Calculated properties

RhGeO4 (Cmmm) by LDA (remark: without LO-TO splitting) → highest-frequency Γ mode without LO–TO splitting 819 1/cm
Br2ICl (C2/m), +3% isotropic strain within the (001) plane by rVV10 (remark: doubtful: it relaxed to a cell whose proportions differ from the given one's by over 8%; without LO-TO splitting) → highest-frequency Γ mode without LO–TO splitting 238 1/cm
AlRhF6 (R-3), +3% uniaxial strain along [1-100], other dimensions held by PBEsol (remark: without LO-TO splitting) → highest-frequency Γ mode without LO–TO splitting 644 1/cm
delafossite CuInO2 (R-3m), [11-20]–[1-100] shear strain: +2.4% by PET-MAD-S 1.6 (machine-learned potential) (remark: without LO-TO splitting) → highest-frequency Γ mode without LO–TO splitting 660 1/cm; vs measured: unstrained CuInO2 (3-layer polytype, R-3m): highest zone-centre phonon 678 cm⁻¹ (powder, Raman)
HfGeO4 (P-421m) by r2SCAN (remark: without LO-TO splitting) → highest-frequency Γ mode without LO–TO splitting 828 1/cm
ordered Zr2In0.5Al0.5 (P-6m2) by HSE06 (remark: without LO-TO splitting) → highest-frequency Γ mode without LO–TO splitting 279 1/cm
ordered InP0.5As0.5 (P3m1), (0001)-plane biaxial strain: +2.4%, cell clamped out of plane by SevenNet-0 (machine-learned potential) (remark: without LO-TO splitting) → highest-frequency Γ mode without LO–TO splitting 292 1/cm
Zn2LaSi2 (P4/mmm) by PBEsol (remark: without LO-TO splitting) → highest-frequency Γ mode without LO–TO splitting 425 1/cm
ThNF (R-3m), +2.25% biaxial strain in the (0001) plane, other dimensions held by PBEsol (remark: without LO-TO splitting) → highest-frequency Γ mode without LO–TO splitting 561 1/cm
YZr2Rh3 (P4/mmm) by PBEsol (remark: without LO-TO splitting) → highest-frequency Γ mode without LO–TO splitting 204 1/cm
Ti3PtB4 (Pmmm) by PBEsol (remark: without LO-TO splitting) → highest-frequency Γ mode without LO–TO splitting 886 1/cm
Cd2Zn3SSe4 (R3m), -4.5% isotropic strain within the (11-20) plane by PBEsol (remark: without LO-TO splitting) → highest-frequency Γ mode without LO–TO splitting 336 1/cm
CaO (P63/mmc) by r2SCAN (remark: without LO-TO splitting) → highest-frequency Γ mode without LO–TO splitting 387 1/cm; vs measured: CaO (Fm-3m): highest zone-centre phonon 295 cm⁻¹ (infrared dielectric response)
InGa3PBi3 (Pmm2) by PBEsol (remark: without LO-TO splitting) → highest-frequency Γ mode without LO–TO splitting 275 1/cm
SiS2 (P6322) by r2SCAN (remark: without LO-TO splitting) → highest-frequency Γ mode without LO–TO splitting 628 1/cm; vs measured: SiS2 (bulk chain structure of edge-sharing tetrahedra, Ibam): highest zone-centre phonon 630 cm⁻¹ (Raman)
AlB3P2As2 (P3m1) by PET-OMat-S (machine-learned potential) (remark: without LO-TO splitting) → highest-frequency Γ mode without LO–TO splitting 729 1/cm